Simulation summary

| crystal | space group | case | functional | theoretical E$_{gap}$ [eV] | observed |
|---|---|---|---|---|---|
| Bi$_2$O$_4$Sr | C2/m | - | HSE06+D3 | 4.0 | - |
| orthorhombic gersdorffite (nickel sulfarsenide) | - | (100) slab, 11.2 Å thick film | DFT (LDA) | 0.0 | - |
| CdSSe$_2$Zn$_2$ | I-4m2 | - | BLYP | 1.0 | - |
| SnTi$_2$V | P4/mmm | - | DFT (LDA) | 0.0 | - |
| AgCa$_2$ | I4/mmm | (100) slab, 7.3 Å thick film | DFT-HSE06 | 0.0 | - |
| FeB (iron monoboride) | Pnma | (001) slab, 4.0 Å thick film | WC | 0.0 | bulk FeB (Pnma): band gap = 0 eV (a metal, no gap) |
| CoNi$_2$ | C2/c | (001) slab, 12.0 Å thick film | DFT-PBEsol | 0.0 | - |
| S$_3$SeSnW | C2/m | - | r2SCAN+D3(BJ) | 0.0 | - |
| ZrO$_2$ (zirconium oxide) | Pnma | - | DFT-HSE06 | 5.8 | ZrO2 (P21/c): band gap = 5.5 eV |
| ScAlN2 | - | (001) film, about 8 Å thick ({100} on the underlying cubic axes) | DFT-HSE06 | 1.9 | - |
| NbRh | - | (101) film, about 11 Å thick, with Ta for the outermost Nb | DFT-PBEsol | 0.0 | - |
| ordered In$_{0.8}$Ga$_{0.2}$As | R3m | (11-20) slab, 4.2 Å thick film | DFT-r2SCAN | 1.9 | In0.8Ga0.2As (alloy, zinc blende, F-43m): band gap = 0.51 eV (film, 300 K, photoluminescence) |